Ga$_2$SeTe (R3m) | vdW-DF-C09 | V/N 27.6 Å³/atom
Ge$_2$SiSn (R3m), +0.8% biaxial strain in the (0001) plane | DFT (PBE) | V/N 26.1 Å³/atom
lithium hydride (Fm$\bar{3}$m) | DFT (PBE) | theoretical energy gap 2.97 eV
Ti2Rh5Cu2Al5 (P4mm) | SevenNet-l3i5 (machine-learned potential) (remark: without LO-TO splitting) | maximum zone-center phonon frequency (no LO-TO splitting) 366 cm⁻¹
AlCNbTi (P$\bar{6}$m2), -0.8% biaxial strain in the (0001) plane | rev-vdW-DF2 | DOS near E$_F$ (about ±0.2 eV) 0.329 states/eV per atom | ΔE vs. the undeformed cell 1.973 meV per atom | mean in-plane stress (negative in compression) -2.874 GPa
t-zirconia | DFT (PBEsol) (remark: without LO-TO splitting) | maximum zone-center phonon frequency (no LO-TO splitting) 641 cm⁻¹; vs expt.: highest zone-centre phonon = 648 cm⁻¹ (tetragonal, powder, Raman spectroscopy)
MoW$_2$ (P$\bar{3}$m1), -1.5% biaxial strain in the (0001) plane | DFT (PBE) | lowest ω$_{opt}$(Γ) (< 0 if imaginary) 165.7 cm⁻¹
AsBrCu$_2$ (P3m1) | DFT (r2SCAN) | DOS near E$_F$ (about ±0.2 eV) 0.291 states/eV per atom | mean Fermi velocity ⟨v$_F$⟩ 5.862 10⁵ m/s
Sr2HfTiO6 (P4/mmm), +4.5% biaxial strain in the (110) plane | DFT (PBE) | directionally averaged hole effective mass (harmonic mean) 1.431 m_0 | ΔE vs. the undeformed cell 53.34 meV per atom | mean in-plane stress (negative in compression) 13.05 GPa
GeSi (Cm) | PW91 | V/N 22.3 Å³/atom
rock-salt zirconium carbide (Fm$\bar{3}$m) | RPBE | total density of states (TDOS) at E$_F$ 0.155 states/eV per atom | mean Fermi velocity ⟨v$_F$⟩ 5.425 10⁵ m/s | Voigt–Reuss–Hill shear modulus 160.2 GPa | isotropic Young's modulus in the Voigt–Reuss–Hill (VRH) scheme 384.9 GPa | elastic stiffness constant C$_{11}$ 442.3 GPa | elastic stiffness constant C$_{12}$ 101.4 GPa; vs expt.: shear modulus = 166 GPa (polycrystal, 298 K), Young's modulus = 400 GPa (298 K), C11 = 470 GPa (roughly, at room temperature, from phonon dispersion curves), C12 = 98.7 GPa (rock salt, single crystal)
Ta6NbC7 (Immm), -2% biaxial strain in the (010) plane | DFT (r2SCAN) (remark: doubtful) | ΔE vs. the undeformed cell 25.66 meV per atom
Ge$_3$Sn$_2$Te$_5$ (C2/m), +1% biaxial strain in the (001) plane | DFT (PBEsol) | largest Ge–ligand distance in the first coordination shell 3.036 Å | strain perpendicular to the (001) plane -0.607 %
AlInO$_3$ (P6$_3$/mmc), +2% biaxial strain in the (10-10) plane | DFT (PBE) (remark: doubtful) | directionally averaged hole effective mass (harmonic mean) 1.527 m_0
KO$_6$YZr$_2$ (P4/mmm), on the lattice of KLaZr2O6 | SCAN | conduction-band effective mass 0.55 m_0
Cl$_2$CrP$_2$W (P$\bar{6}$m2), at 0.5 GPa | rev-vdW-DF2 | relative volume variation -0.872 %